First-principles data

Ni2GeO4 (Fd-3m), +0.75% biaxial strain in the (001) plane; rigid-ion Morse (force field); E_strained − E_unstrained: 0.964 meV atom⁻¹; direction-averaged in-plane stress σ_ip (positive for tension): 2.010 GPa
Zr2SrBaO6 (Amm2); HSE06@PBE; calculated band gap: 5.09 eV
MgCl2 (Pnnm); SevenNet-0 (machine-learned potential); volume: 22.6 Å3/atom [lab value: MgCl2 (P-3m1): volume = 22.68 Å³/atom (diffraction)]
Au2AsPO8 (C2); SCAN; hole conductivity effective mass (directional harmonic mean): 2.644 m_e
WPb2 (P6222); PBE; DOS within ~0.2 eV of E_F: 0.700 states/eV per atom; Hill shear modulus: 30.30 GPa; isotropic Young's modulus in the Voigt–Reuss–Hill (VRH) scheme: 81.91 GPa; C11: 116.2 GPa; C12: 63.29 GPa; C13: 79.79 GPa
Zr2SSe3 (P3m1), with the lattice vectors of Mo2SSe3; r2SCAN; DOS within ~0.2 eV of E_F: 0.466 states/eV per atom
1T-PtS2 (P-3m1); HSE06@PBE; calculated minimum direct band gap: 1.312 eV
delafossite CuScO2 (R-3m), under 1.5 GPa; LDA (remark: doubtful); hole conductivity effective mass (directional harmonic mean): 0.871 m_e